First-principles data

monoclinic Bi₃S₄ (#12); SCAN+rVV10; average volume per atom: 26.1 Å^3/atom
Fe5PtPdNi (Amm2); GAM; DOS near EF (about ±0.4 eV): 0.865 states/eV per atom; spin polarisation in the vicinity of the Fermi level: -68.57 %; largest local spin magnetic moment μ_spin: 2.922 Bohr magnetons
VMo4Sn (Cmmm); DFT (r2SCAN); computed E_gap: 0.00 eV
tetragonal Ag₅CoAl₄ (#123); PBEsol+DMFT; largest paramagnetic-state d-shell local moment at long times: 1.170 Bohr magnetons; maximum short-time (τ = 0) d-shell moment: 1.632 Bohr magnetons; effective mass enhancement: 2.812
orthorhombic Au₂CdSiSe₂Te₂ (#42); hybrid DFT (HSE06); formation energy: -0.24 eV per atom
B20 MnSi (#198), at 5 GPa; DFT (r2SCAN); DOS near EF (about ±0.2 eV): 0.313 states/eV per atom; spin polarisation in the vicinity of the Fermi level: -27.79 %; largest local spin magnetic moment μ_spin: 2.205 Bohr magnetons [expt.: MnSi (cubic B20, P213) at ambient pressure: ordered moment = 0.4 μB (for Mn, 0 K)]
vacancy-ordered double perovskite Rb₂TeCl₆ (#225); DFT (PBEsol); computed E_gap: 2.46 eV [expt.: optical gap = 2.38 eV (300 K, diffuse reflectance)]
Cs4KCuO2S (P4/mmm); evGW0@r²SCAN; computed E_gap: 2.29 eV